{"formula": "intermetallic Li₃In", "sg": "Fm-3m", "case": "fixed Li₃Cd cell", "xc": "MACE-MPA-0 (machine-learned potential)", "shear modulus (Hill average) [GPa]": 15.84, "Young's modulus (Hill average) [GPa]": 38.82, "elastic constant C11 [GPa]": 32.97, "elastic constant C12 [GPa]": 18.86, "elastic constant C44 [GPa]": 26.98, "Poisson's ratio (Hill average)": 0.225}
{"formula": "calcium europium silver silicide Ca₅EuAg₃Si₅", "sg": "Cm", "xc": "PBE+U", "volume [Å³/atom]": 23.7}
{"formula": "demicheleite-(I) (bismuth sulfide iodide)", "sg": "Pnma", "case": "under uniaxial strain of -4.5% in the [100] direction", "xc": "HSE06@PBE", "computed band gap [eV]": 2.45, "expt.": "unstrained BiSI (Pnma): band gap 1.59 eV"}
{"formula": "lithium rhenium nickel oxide Li₂ReNi₃O₈", "sg": "R-3m", "xc": "PBE+U", "lattice constant a [Å]": 5.933, "lattice constant c [Å]": 14.88}
{"formula": "Li2TaNbO6", "sg": "Amm2", "xc": "revPBE", "computed smallest direct gap [eV]": 3.329}
{"formula": "Rb₂PNO₆", "sg": "Pm", "xc": "DFT (PBEsol)", "density [g/cm³]": 2.679, "mean distance to the nearest neighbour [Å]": 1.664, "lattice constant a [Å]": 4.817, "lattice constant b [Å]": 5.775, "lattice constant c [Å]": 7.251, "β of the conventional cell [°]": 106.5}
{"formula": "yttrium gallium nitride YGaN₂", "sg": "R-3m", "xc": "r2SCAN+rVV10", "mean electron effective mass [m_e]": 0.42}
{"formula": "rock-salt LaP", "sg": "Fm-3m", "case": "+2.4% biaxial strain in the (001) plane, other dimensions held", "xc": "DFT (PBEsol)", "remark": "without LO-TO splitting", "highest zone-center phonon frequency [cm-1]": 182}
{"formula": "Ba3Ti2SnO9", "sg": "Cmmm", "case": "at 10 GPa", "xc": "MS2", "remark": "doubtful", "hole mass (harmonic mean over directions) [m_e]": 1.166}
{"formula": "HfZrSe4", "case": "sheet, -2.4% uniaxial strain in its plane, at right angles to a shortest lattice vector", "xc": "DFT (PBE)", "computed smallest direct gap [eV]": 0.224}
{"formula": "silver cobalt oxide Ag₂Co₂O₃", "sg": "P2₁/c", "xc": "PBE+U", "volume [Å³/atom]": 13.5}
{"formula": "wurtzite AlN", "sg": "P63mc", "case": "on the lattice of GaN", "xc": "PBEsol0", "computed band gap [eV]": 5.27, "expt.": "unstrained AlN (wurtzite, P63mc): band gap 6.2 eV (300 K, direct)"}
{"formula": "zirconium tungsten molybdenum sulfide Zr₂WMoS₈", "sg": "Pm", "case": "(001)-plane biaxial strain: +3%, cell clamped out of plane", "xc": "PBE+D3(BJ)", "mean distance to the nearest neighbour [Å]": 2.464, "shortest distance from Zr to its first shell of neighbours [Å]": 2.544, "longest distance from Zr to its first shell of neighbours [Å]": 2.640}
{"formula": "BiCa₆SbN₂", "sg": "Fm-3m", "xc": "DFT (PBEsol)", "volume [Å³/atom]": 22.4}
{"formula": "ordered In₀.₂₅Ga₀.₇₅Se", "sg": "P3m1", "case": "under uniaxial strain of -1.5% in the [11-20] direction", "xc": "PBE0@PBE", "computed smallest direct gap [eV]": 2.049}
{"formula": "cesium indium manganese oxide Cs₂In₂Mn₂O₇", "sg": "P-31m", "xc": "DFT (r2SCAN)", "net magnetic moment [μB/atom]": 0.61}
{"formula": "Ti3Co3Ge2Si", "sg": "P-6", "xc": "DFT-LDA", "density of states within about 0.2 eV of the Fermi level [states/eV per atom]": 0.781}
{"formula": "cesium fluorosilicate", "sg": "Fm-3m", "case": "at a pressure of 2.5 GPa", "xc": "CHGNet 0.3.0 (machine-learned potential)", "lowest optical phonon at the zone centre (negative if imaginary) [cm⁻¹]": 61.95}
{"formula": "copper aluminum gallium oxide Cu₄Al₃GaO₈", "sg": "P-3m1", "xc": "DFT (PBEsol)", "density [g/cm³]": 5.448, "mean distance to the nearest neighbour [Å]": 1.870, "lattice constant a [Å]": 2.877, "lattice constant c [Å]": 22.65, "mean distance from the Al site to its 6 nearest neighbours [Å]": 1.918}
{"formula": "rubidium indium sulfide RbInS₂", "sg": "I-42d", "case": "at a pressure of 1.5 GPa", "xc": "DFT (PBEsol)", "volume [Å³/atom]": 27.8, "expt.": "RbInS2 (C2/c) at ambient pressure: volume 29.33 Å³/atom (diffraction)"}
{"formula": "magnesium zinc scandium oxide MgZnSc₄O₈", "sg": "F-43m", "case": "under uniaxial strain of -1.2% in the [001] direction", "xc": "rev-vdW-DF2", "mean electron effective mass [m_e]": 0.56}
{"formula": "LiSbTe₂", "sg": "P-3m1", "case": "under uniaxial strain of -2% in the [0001] direction", "xc": "vdW-DF-cx", "energy relative to the unstrained cell [meV/atom]": 1.552, "uniaxial stress, positive in tension [GPa]": -0.867}
{"formula": "ordered Sn₀.₂Ge₀.₁Si₀.₇", "sg": "Cm", "case": "+1% biaxial strain parallel to (010)", "xc": "GLLB-SC", "computed band gap [eV]": 0.50}
{"formula": "rock-salt LiBr", "sg": "Fm-3m", "xc": "DFT (r2SCAN)", "remark": "without LO-TO splitting", "highest zone-center phonon frequency [cm-1]": 168, "expt.": "LiBr (Fm-3m): highest zone-centre phonon 170 cm⁻¹ (film, far-infrared transmission)"}